Formula & Symmetry & experiment & Theory & Volume [Å^3/atom] \\
\hline
orthorhombic CsNbWO5F2 & #31 & - & r2SCAN+rVV10 & 15.6 \\
tetragonal ZrGa3 & #139 & volume 17.21 Å³/atom (diffraction) & r²SCAN & 17.2 \\